Simulation summary

Calculations on Zr₆IrBiSb in P6̄ with r²SCAN yield a lattice constant a of 7.929 Å, a lattice constant c of 3.679 Å, a density of 8.874 g/cm³ and a mean distance to the nearest neighbour of 2.866 Å.
Calculations on NiCo₄Ge₂ in R3̄m (under biaxial strain of +1.5% in the (0001) plane) with GGA-PBEsol yield a lattice constant a of 3.930 Å, a lattice constant c of 18.82 Å, a density of 8.701 g/cm³, a mean distance to the nearest neighbour of 2.341 Å, a shortest distance from Co to its first shell of neighbours of 2.308 Å and a longest distance from Co to its first shell of neighbours of 2.763 Å.
With r²SCAN, we obtain for HfWTi₂Si₄ in Pmm2 (under 6 GPa) a lattice constant a of 3.021 Å, a lattice constant b of 8.145 Å, a lattice constant c of 4.839 Å, a density of 7.955 g/cm³, a mean distance to the nearest neighbour of 2.600 Å and a shortest distance from Ti to its first shell of neighbours of 2.566 Å.
Calculations on ordered TiNi₂In₀.₅Ga₀.₅ in P4/mmm with r²SCAN yield a lattice constant a of 4.103 Å, a lattice constant c of 6.375 Å, a density of 7.970 g/cm³ and a mean distance to the nearest neighbour of 2.558 Å.
Calculations on Zr₂TiCN₂ in P3m1 with r²SCAN yield a lattice constant a of 3.207 Å, a lattice constant c of 7.782 Å, a density of 6.476 g/cm³, a mean distance to the nearest neighbour of 2.236 Å, a shortest distance from C to its first shell of neighbours of 2.187 Å and a longest distance from C to its first shell of neighbours of 2.279 Å.
With r²SCAN, we obtain for TiNb3Ga4 in Pmm2 (+2% biaxial strain in the (001) plane) a lattice constant a of 3.599 Å, a lattice constant b of 3.821 Å, a lattice constant c of 9.794 Å, a density of 7.465 g/cm³, a mean distance to the nearest neighbour of 2.558 Å and a shortest distance from Nb to its first shell of neighbours of 2.630 Å.
With GGA-PBEsol, we obtain for Ti₂Co in I4/mmm (under uniaxial strain of -1.2% in the [110] direction) a lattice constant a of 2.941 Å, a lattice constant c of 9.495 Å, a density of 6.255 g/cm³, a mean distance to the nearest neighbour of 2.538 Å, a shortest distance from Ti to its first shell of neighbours of 2.538 Å and a longest distance from Ti to its first shell of neighbours of 3.269 Å.
Calculations on Ag5Cu3 in I4mm with r²SCAN yield a lattice constant a of 3.983 Å, a lattice constant c of 15.27 Å, a density of 10.01 g/cm³, a mean distance to the nearest neighbour of 2.668 Å, a shortest distance from Ag to its first shell of neighbours of 2.607 Å and a longest distance from Ag to its first shell of neighbours of 2.924 Å.
Calculations on ZrNiSi₃ in Cmmm (under 3 GPa) with r²SCAN yield a lattice constant a of 3.863 Å, a lattice constant b of 20.15 Å, a lattice constant c of 3.770 Å, a density of 5.301 g/cm³, a mean distance to the nearest neighbour of 2.317 Å and a shortest distance from Si to its first shell of neighbours of 2.155 Å.
Calculations on FeNi₉Zn₂ in P4/mmm (under 5 GPa) with r²SCAN yield a lattice constant a of 3.501 Å, a lattice constant c of 10.48 Å, a density of 9.241 g/cm³, a mean distance to the nearest neighbour of 2.462 Å, a shortest distance from Zn to its first shell of neighbours of 2.475 Å and a longest distance from Zn to its first shell of neighbours of 2.496 Å.
With r²SCAN, we obtain for Ca₄N₂HBr in R3̄m a lattice constant a of 3.645 Å, a lattice constant c of 38.05 Å, a density of 3.063 g/cm³ and a mean distance to the nearest neighbour of 2.545 Å.
With GGA-PBEsol, we obtain for PtCo₂PdNi₄ in Pmmm (under uniaxial strain of -1% in the [100] direction) a lattice constant a of 3.551 Å, a lattice constant b of 3.624 Å, a lattice constant c of 7.203 Å, a density of 11.72 g/cm³, a mean distance to the nearest neighbour of 2.527 Å and a shortest distance from Ni to its first shell of neighbours of 2.524 Å.
With r²SCAN, we obtain for Sc₃In₅ in Cmmm a lattice constant a of 8.895 Å, a lattice constant b of 8.981 Å, a lattice constant c of 4.509 Å, a density of 6.535 g/cm³ and a mean distance to the nearest neighbour of 3.084 Å.
With GGA-PBEsol, we obtain for Y₃ZrAs₄ in Cmmm a lattice constant a of 8.004 Å, a lattice constant b of 11.29 Å, a lattice constant c of 3.985 Å, a density of 6.064 g/cm³ and a mean distance to the nearest neighbour of 2.793 Å.
In experiments on GeSeTe (β), the density is 5.2 g/cm³ (phase obtained by shock compression). With HSE, we obtain for GeSeTe in I2₁2₁2₁ a lattice constant a of 6.085 Å, a lattice constant b of 6.453 Å, a lattice constant c of 9.959 Å, a density of 4.743 g/cm³ and a mean distance to the nearest neighbour of 2.448 Å.
Experiment gives unstrained EuCuSF (P4/nmm) a = 3.947, c = 8.643 Å. Calculations on EuCuSF in P4/nmm (under uniaxial strain of +2% in the [001] direction) with GGA-PBEsol yield a lattice constant a of 3.811 Å, a lattice constant c of 8.636 Å, a density of 7.060 g/cm³, a mean distance to the nearest neighbour of 2.420 Å, a shortest distance from S to its first shell of neighbours of 2.391 Å and a longest distance from S to its first shell of neighbours of 2.391 Å.